Computed values

## Ag2BeSiO4 [#7]
PBE results
calculated lowest direct bandgap: 1.237 eV

## spinel tin nitride
WC results
remark: doubtful: the gap is so narrow that the bands may be crossed or inverted
calculated lowest direct bandgap: 0.095 eV
measured: band gap = 1.55 eV (γ, spinel)

## CuSbZr2O6 [P4/mmm]
HSE03 results
calculated lowest direct bandgap: 2.049 eV

## Sn4S2SeTe, ultrathin sheet, in the unit cell of Ge4S2SeTe
HSE06 results
calculated lowest direct bandgap: 1.551 eV

## tantala [#59], under biaxial strain of -0.5% in the (100) plane
PBEsol results
calculated lowest direct bandgap: 2.677 eV
measured: unstrained Ta2O5 (Amm2): band gap = 4.0 eV (powder, diffuse reflectance)

## hafnium zirconium oxide (HfZr2O6) [#71], at p = 2.5 GPa
PBE results
calculated lowest direct bandgap: 3.867 eV

## yttrium scandate [#161]
PBEsol results
calculated lowest direct bandgap: 4.548 eV

## ordered Ge0.25Si0.75 [#156], +2% biaxial strain in (10-10), no Poisson relaxation
PBEsol0 results
calculated lowest direct bandgap: 2.029 eV

## scandium copper indium oxide (ScCu2InO4) [#149]
PBE results
calculated lowest direct bandgap: 1.215 eV

## ordered Zn0.75Cd0.25Br2, ultrathin sheet, in the unit cell of Zn3CoBr8
HSE06 results
calculated lowest direct bandgap: 4.796 eV

## FeSi-type ruthenium monosilicide [#198]
RPBE results
calculated lowest direct bandgap: 0.338 eV
measured: band gap = 0.31 eV (activated resistivity)

## ordered Hf0.25Zr0.75O2 [#12], at p = 16 GPa
HSE06@PBE results
calculated lowest direct bandgap: 5.790 eV